CsHNaP in P3m1, no. 156, (11-20) facet, 5.1-Å-thick slab
functional: PBEsol
ionization energy: 1.9 eV

Co5Pd in P4/mmm
functional: AM05
net moment: 1.4 μB/atom

IrMg2Nb in F-43m, no. 216, neutral antisite Mg on the Nb sublattice, 64-atom host supercell, chemical potentials taken from the elemental phases
functional: r2SCAN+rVV10
defect formation energy: 0.8 eV

ordered Cs0.5Rb0.5ZnP in P-3m1, no. 164
functional: HSE06
calculated smallest direct gap: 1.427 eV

Ge3Zr5 in P63/mcm, no. 193, Sb replacing Ge, 1 in every 12 substituted
functional: optB88-vdW
remark: doubtful: it includes the strain energy of another functional's geometry
substitution energy: 0.5 eV

Nb3Si2 in P4/mbm, no. 127, Bi replacing Si, 1 in every 12 substituted
functional: r²SCAN
density of states within about 0.4 eV of the Fermi level: 0.556 states/eV per atom

Ca3PtGa3Sn2 in P-62m, (10-10) surface, 12.5 Å film
functional: r2SCAN+SOC
work function: 3.3 eV

Co8Ge5Si3 in R3, neutral Si-on-Ge antisite (site 3 of 3), 32-atom cell
functional: r²SCAN
density of states within about 0.4 eV of the Fermi level: 0.514 states/eV per atom

CsRb3RhO4 in Cm
functional: HSE06
volume: 23 Å³/atom

W3MoGeSi7 in Imm2
functional: SCAN+rVV10
density of states within about 0.4 eV of the Fermi level: 0.107 states/eV per atom

Pd2Sn3 in P63/mmc, no. 194
functional: r²SCAN
density of states within about 0.4 eV of the Fermi level: 0.320 states/eV per atom

Mo4Nb4W3 in C2/m, no. 12, (110) facet, 13.3-Å-thick slab
functional: SOGGA
work function: 4.3 eV

Cu4I3Cl in P-43m
functional: GFN1-xTB (tight binding)
highest zone-centre vibration of the computed cell: 212.1 cm⁻¹
energy of mixing from CuI and CuCl in the F-43m structure: 17.68 meV/atom

RhRu3Si4Y2 in P-4m2, no. 115
functional: PBEsol
density of states within about 0.4 eV of the Fermi level: 0.446 states/eV per atom

AgCd2F12KLa2 in P-6, no. 174
functional: PET-MAD-S 1.6 (machine-learned potential)
shear modulus (Hill average): 24.85 GPa
Young's modulus (Hill average): 68.02 GPa
elastic constant C11: 118.8 GPa
elastic constant C12: 75.41 GPa
elastic constant C13: 64.42 GPa
elastic constant C33: 131.7 GPa

Cr2O8Sr3 in C2, no. 5, (100) facet, 12.9-Å-thick slab
functional: PBEsol+DMFT
largest lasting moment of a d shell in the paramagnet: 1.752 μB
largest instantaneous moment of a d shell: 2.198 μB
mass enhancement of the quasiparticles: 4.207

Al2Ru3Ti in P4/mmm, no. 123, neutral antisite Ru on the Al sublattice, 24-atom host supercell, chemical potentials taken from the elemental phases
functional: HSE06
remark: doubtful: it includes the strain energy of another functional's geometry
defect formation energy: 2.4 eV

Ti4AgAl5 in P4/mmm
functional: vdW-DF3-opt1
density of states within about 0.4 eV of the Fermi level: 0.745 states/eV per atom

BaGe3Mg4 in P4/mmm, no. 123, neutral Ba interstitial, 32-atom host supercell, chemical potentials taken from the elemental phases
functional: optB86b-vdW
remark: doubtful: it includes the strain energy of another functional's geometry
defect formation energy: 2.0 eV

AgAlSTe in Cc
functional: WC
transverse speed of sound in a polycrystal: 1.898 km/s
elastic Debye temperature: 217.7 K

ordered Rb0.5K1.5AgSb in Pm, no. 6
functional: r²SCAN
lattice constant a: 6.635 Å
lattice constant b: 6.324 Å
lattice constant c: 6.911 Å

O2V in I4/m, no. 87
functional: HSE06
remark: doubtful
calculated band gap: 1.1 eV
experimental value: O2V (monoclinic): band gap 0.6 eV (semiconducting phase, approximate value)

BaCeN2 in P63/mmc, no. 194, (11-20) facet, 5.5-Å-thick slab
functional: r²SCAN
electron affinity: 1.2 eV

CeS2 in Fm-3m
functional: SevenNet-0 (machine-learned potential)
volume: 24 Å³/atom
experimental value: CeS2 (Pnma): volume 22.42 Å³/atom (diffraction)

K3Ag3As2 in R-3m
functional: HSE06
elastic constant C44: 11.64 GPa
Poisson's ratio (Hill average): 0.307
longitudinal speed of sound in a polycrystal: 2.949 km/s
transverse speed of sound in a polycrystal: 1.556 km/s
elastic Debye temperature: 169.5 K

GaGe2Bi in I-42d
functional: PET-OMat-S (machine-learned potential)
bulk modulus: 41 GPa

Zr4N in Pm-3m, O substituting for N, 1 in 8
functional: HSE06
substitution energy: -2.0 eV

Ga2TeS in P63mc, sheet, 1 layer
functional: HISS+SOC
remark: doubtful
electron affinity: 3.4 eV

ordered Hf2CoNiSi2.5Ge1.5 in Cm, no. 8
functional: SevenNet-l3i5 (machine-learned potential)
highest zone-centre vibration of the computed cell: 443.0 cm⁻¹
energy of mixing from Hf2CoNiSi4 and Hf2CoNiGe4 in the Pm structure: -3.574 meV/atom

HfS2Se4SnZr in Cm, no. 8
functional: r2SCAN+D3(BJ)
hole mass (harmonic mean over directions): 0.295 m_e
energy of mixing from Hf2SnS2Se4 and Zr2SnS2Se4 in the P3m1 structure: 0.333 meV/atom

MgPtSc, slab model of the (001) surface, slab thickness of about 8 Å, surface indexed in the ordered cell
functional: HSE06
density of states within about 0.2 eV of the Fermi level: 0.448 states/eV per atom

AlGa2Sr2 in C2/m, no. 12, (010) facet, 9.2-Å-thick slab
functional: PBEsol
density of states within about 0.2 eV of the Fermi level: 0.705 states/eV per atom